{"compound": "MnPbO3", "space_group": "R-3", "method": "HSE06 hybrid DFT", "remark": "doubtful: it relaxed to a cell whose proportions differ from the given one's by over 8%", "calculated band gap E_g [eV]": 3.1}
{"compound": "InAlPSb", "space_group": "Cm", "method": "HSE06 hybrid DFT", "calculated density [g/cm3]": 4.538, "average distance from each atom to its closest neighbor [angstrom]": 2.500, "lattice parameter a [angstrom]": 13.92, "lattice parameter b [angstrom]": 4.248, "c-axis lattice parameter [angstrom]": 7.404, "β (conventional cell) [deg]": 99.97}
{"compound": "TaTi₅", "space_group": "P6̄2m", "method": "PET-OMat-S (machine-learned potential)", "remark": "without LO-TO splitting", "highest phonon wavenumber at q = 0 (without LO–TO splitting) [cm-1]": 262}
{"compound": "Ti₂ZrTaN₄", "space_group": "Pmm2", "method": "r2SCAN meta-GGA", "enthalpy of formation [eV per atom]": -1.7}
{"compound": "Cu₄Ni", "space_group": "I4/m", "system": "(001)-plane biaxial strain: +1.2%", "method": "EAM (force field)", "V/N [Å3/atom]": 12}
{"compound": "BaSiP₂O₈", "space_group": "C2/m", "method": "HSE06 hybrid DFT", "calculated band gap E_g [eV]": 7.3}
{"compound": "Al₃Zn₂Nb", "space_group": "P4/mmm", "method": "DFT (PBEsol)", "V/N [Å3/atom]": 16}
{"compound": "SnAlSe₃", "space_group": "P3̄1m", "method": "r2SCAN+rVV10", "effective mass of electrons [m0]": 0.14}
{"compound": "A15 Nb₃Te", "method": "HSEsol", "calculated band gap E_g [eV]": 0.0, "expt.": "band gap 0 eV (A15, a metal, no gap)"}
{"compound": "D03 GaFe₃", "method": "HSE06 hybrid DFT", "remark": "doubtful", "V/N [Å3/atom]": 13, "expt.": "GaFe3 (Pm-3m): volume 12.67 Å³/atom (diffraction)"}
{"compound": "Rb2LiYCl6", "space_group": "Fm-3m", "method": "DFT (PBEsol)", "V/N [Å3/atom]": 27}
{"compound": "AlGa₃NP₃", "space_group": "Pmm2", "method": "evGW@r2SCAN", "calculated min. direct gap [eV]": 1.796}
{"compound": "GaIn₃Sc₃N₇", "space_group": "R3m", "system": "(0001)-plane biaxial strain: +0.5%", "method": "r2SCAN meta-GGA", "remark": "without LO-TO splitting", "highest phonon wavenumber at q = 0 (without LO–TO splitting) [cm-1]": 650}
{"compound": "Ta8Cu", "space_group": "I4/mmm", "method": "HSE06 hybrid DFT", "calculated band gap E_g [eV]": 0.0}
{"compound": "SiGe", "space_group": "Imm2", "method": "PET-OMat-S (machine-learned potential)", "V/N [Å3/atom]": 23}
{"compound": "PtIrScZn", "space_group": "F4̄3m", "method": "r2SCAN meta-GGA", "enthalpy of formation [eV per atom]": -0.9}
{"compound": "Sc₃Te₂S₂", "space_group": "C2/m", "method": "HISS", "V/N [Å3/atom]": 24}
{"compound": "AlInS₃", "space_group": "R3m", "system": "(0001)-plane biaxial strain: +1.5%", "method": "HSE06+D3(BJ)", "calculated band gap E_g [eV]": 2.7}
{"compound": "Ag₅Hf", "space_group": "P4/mmm", "system": "(001)-plane biaxial strain: -1%", "method": "r2SCAN+SOC", "V/N [Å3/atom]": 18}
{"compound": "lanthanum arsenate", "space_group": "I4₁/amd", "method": "HSE06 hybrid DFT", "calculated min. direct gap [eV]": 6.124}
{"compound": "Al₂Rh₃Mo", "space_group": "P4/mmm", "method": "WC", "remark": "doubtful: it includes the strain energy of another functional's geometry", "enthalpy of formation [eV per atom]": -0.8}
{"compound": "SnBePbTe₃", "space_group": "Imm2", "method": "MACE-MPA-0 (machine-learned potential)", "remark": "without LO-TO splitting", "highest phonon wavenumber at q = 0 (without LO–TO splitting) [cm-1]": 364}
{"compound": "Y₂ScP", "space_group": "R3̄m", "method": "MACE-MPA-0 (machine-learned potential)", "V/N [Å3/atom]": 28}
{"compound": "Y6SbAs3Se2", "space_group": "C2", "method": "DFT (PBEsol)", "speed of sound (longitudinal, polycrystalline) [km s⁻¹]": 5.026, "aggregate shear-wave velocity V_S [km s⁻¹]": 2.959, "θ_D from the mean sound velocity [K]": 336.9}